Calculations on Ga2Al3P2Bi3 (R3m) with PET-MAD-S 1.6 (machine-learned potential) yield a bulk modulus B of 55 GPa.
Calculations on Cd2Zn3S2Se3 (Imm2) (-0.75% uniaxial strain along [010]) with PBEsol yield a strain energy E_s of 0.273 meV atom⁻¹ and a uniaxial stress σ (positive in tension) of -0.504 GPa.
Calculations on TaPd intermetallic (P4/nmm) with HSE06 (remark: doubtful: it includes the strain energy of another functional's geometry) yield a formation enthalpy of -0.50 eV atom⁻¹.
Calculations on the lithium hydride LiH (R3m) (-4.5% biaxial strain in the (0001) plane) with PET-MAD-S 1.6 (machine-learned potential) yield a volume of 7.3 A^3/atom. Experimentally, unstrained LiH (Fm-3m) has a volume of 8.16 Å³/atom (diffraction).
With HSE06, we obtain for the platinum lead bismuth oxide PtPbBiO6 (P312) (+2.4% biaxial strain in the (0001) plane) (remark: without LO-TO splitting) a highest Γ-point phonon frequency of 571 cm-1.
Calculations on K2GeBr4 (C2/m) (+1% biaxial strain in the (001) plane, other dimensions held) with HSE06 yield a calculated band gap E_g of 3.10 eV.
With r2SCAN, we obtain for Sc6TeO12 (R-3) a formation enthalpy of -3.34 eV atom⁻¹.
Calculations on LaFBr2 (P63/mmc) (+1.5% uniaxial strain along [11-20]) with rVV10 (remark: without LO-TO splitting) yield a highest Γ-point phonon frequency of 301 cm-1.
Calculations on the gold gallium aluminum oxide Au2GaAlO4 (Pnnm) with PBEsol yield a formation enthalpy of -1.57 eV atom⁻¹.
Calculations on TiGeAs (P4/nmm) with HSE06 yield a N(E) within ~0.2 eV of E_F of 0.307 states/eV per atom.
Calculations on Zr3S4Te2 (P-3m1) with rVV10 yield an elastic stiffness c33 of 41.57 GPa, an elastic stiffness c44 of 9.52 GPa and a Poisson's ratio ν_H in the Hill approximation of 0.257.
Calculations on Mg2La3Sn (Cmmm) with PBEsol yield a lowest q = 0 optical phonon frequency ν_opt (minus sign if imaginary) of 31.23 cm-1.